{"formula": "Co5Ge2Si3", "sg": "P4/mmm, #123", "case": "at 2 GPa", "xc": "PBEsol", "average volume per atom [Å^3/atom]": 11}
{"formula": "rock-salt aluminium nitride", "case": "at 3 GPa", "xc": "PET-MAD-S 1.6 (machine-learned potential)", "average volume per atom [Å^3/atom]": 8, "experiment": "AlN (P63mc) at ambient pressure: volume 10.43 Å³/atom (diffraction)"}
{"formula": "Pt2GeSi", "sg": "Pmn21, #31", "xc": "PBEsol", "average volume per atom [Å^3/atom]": 16}
{"formula": "Mg2GeSiO6", "sg": "R3, #146", "case": "R3 order with 100% unlike pairs", "xc": "PBE", "average volume per atom [Å^3/atom]": 9}
{"formula": "TiSn3S4Se4", "sg": "P3m1", "case": "-1.5% biaxial strain in the (0001) plane", "xc": "PBE+D3(BJ)", "average volume per atom [Å^3/atom]": 23}
{"formula": "VPtSe4", "sg": "P2/m, #10", "case": "at 1 GPa", "xc": "optB88-vdW", "average volume per atom [Å^3/atom]": 21}
{"formula": "Al2GaBAs4", "sg": "P-42m, #111", "case": "+1.2% biaxial strain in the (001) plane", "xc": "MACE-MPA-0 (machine-learned potential)", "average volume per atom [Å^3/atom]": 21}
{"formula": "PtPd2NiSi4", "sg": "Pm", "case": "at 3 GPa", "xc": "PET-MAD-S 1.6 (machine-learned potential)", "average volume per atom [Å^3/atom]": 14}